First-principles data

Formula & Symmetry & System & Method & Remark & Result & lab value \\
\hline
Pt3Au2Ga2 & R-3m & - & PET-OMat-S (machine-learned potential) & without LO-TO splitting & highest Γ-point phonon frequency 206 cm⁻¹ & - \\
MnRu3Ga4 & P4/mmm & on the lattice of MnFe3Ga4 & PBEsol & - & total magnetic moment per atom 0.27 μB per atom & - \\
Sc$_7$Ge$_2$Te$_2$ & Imm2, No. 44 & - & r2SCAN-L & - & density of electronic states g(E) within roughly 0.4 eV on either side of the Fermi level 0.971 states/eV per atom & - \\
LaAgSeSO8 & P3m1 & - & GW (G0W0 from r2SCAN) & - & theoretical bandgap energy 5.89 eV & - \\
Ni$_2$CaGeSi & P4/nmm, No. 129 & on the lattice of CaPt2GeSi & MACE-MPA-0 (machine-learned potential) & - & bulk modulus B 47 GPa & - \\
ZnCa$_4$O$_5$ & I4, No. 79 & +1.5% biaxial strain in the (001) plane & rigid-ion Morse (force field) & - & strain energy 4.997 meV per atom; mean biaxial stress (tension positive) 3.987 GPa & - \\
LiH$_3$N$_3$C$_3$Se$_3$Cl & R3m, No. 160 & - & r²SCAN & doubtful & effective mass of electrons 1.47 m₀ & - \\
Zn$_2$SrSb$_2$ & P$\bar{3}$m1, No. 164 & +2.4% uniaxial strain along [1-100] & r2SCAN+rVV10 & - & density of electronic states g(E) within roughly 0.2 eV on either side of the Fermi level 0.032 states/eV per atom & - \\
Sc2CuC2 & C2/m & - & r²SCAN & - & formation energy -0.28 eV/atom & - \\
Zn$_4$IrMn & C2/m, No. 12 & - & SevenNet-0 (machine-learned potential) & - & formation energy -0.12 eV/atom & - \\
cubic TiPbO$_3$ & - & - & optB88-vdW & - & m$_h$* (harmonic average over directions) 0.448 m₀ & - \\
vacancy-ordered double perovskite Cs2TeBr6 & Fm-3m & -0.75% uniaxial strain along [001] & PET-MAD-S 1.6 (machine-learned potential) & - & atomic volume 37.4 Å³/atom & unstrained Cs2TeBr6 (Fm-3m): volume = 35.71 Å³/atom (diffraction) \\
SnFe$_3$ & P6$_3$/mmc, No. 194 & +1% biaxial strain in the (10-10) plane & HSE06 & doubtful: the cells may differ in a second way, such as a distortion that only some of them made, so their differences needn't come from the stated change & density of electronic states g(E) within roughly 0.2 eV on either side of the Fermi level 0.305 states/eV per atom; spin polarisation near the Fermi level -20.39 %; maximum local spin moment 3.074 μ_B; strain energy 0.249 meV per atom; mean biaxial stress (tension positive) 1.281 GPa & unstrained SnFe3 (P63/mmc): ordered moment = 2.2 μB (for Fe, saturation magnetisation) \\
HgLiTlTe$_2$ & I$\bar{4}$m2, No. 119 & - & PBEsol & - & wavenumber of the lowest-lying optical phonon at the Brillouin zone centre (negative if imaginary) 18.53 cm⁻¹ & - \\
CdHfRh4Zn2 & P4/mmm & - & PBEsol & - & atomic volume 14.7 Å³/atom & - \\
Ge2H6O2S & Cmcm & -1.5% uniaxial strain along [010] & PBEsol+D3(BJ) & - & m$_h$* (harmonic average over directions) 1.440 m₀ & - \\